r2SCAN+D3(BJ) predicts that trigonal F2 O6 P2 Ti1 [P-3m1] (+0.75% isotropic strain within the (0001) plane) has a volume of 12.7 Å³ per atom.

GGA-PBEsol gives A15 V3Ge [Pm-3n] (-2.4% uniaxial strain along [110]) a volume of 13.0 Å³ per atom. Experimentally, unstrained V3Ge (Pm-3n) has a volume of 13.55 Å³/atom (diffraction).

SCAN+rVV10 predicts that KGeAs [P3m1] has a volume of 26.7 Å³ per atom.

r2SCAN meta-GGA gives rhombohedral Cu1 F3 [R-3c] (-2.4% isotropic strain within the (10-10) plane) a volume of 11.5 Å³ per atom.

r2SCAN meta-GGA predicts that rhombohedral ordered Sc0.5Ga0.5N [R-3m] (at 5 gigapascals) has a volume of 10.2 Å³ per atom.

OFR2 predicts that orthorhombic Cu2 Pt1 Ti1 [Cmmm] has a volume of 13.5 Å³ per atom.

PET-OMAD-S (machine-learned potential) predicts that trigonal Al5 As5 Ga1 P1 [P3m1] (+1.2% isotropic strain within the (0001) plane) has a volume of 22.9 Å³ per atom.

HSE06 hybrid DFT predicts that orthorhombic C1 N3 V1 W3 [Pmm2] has a volume of 9.7 Å³ per atom.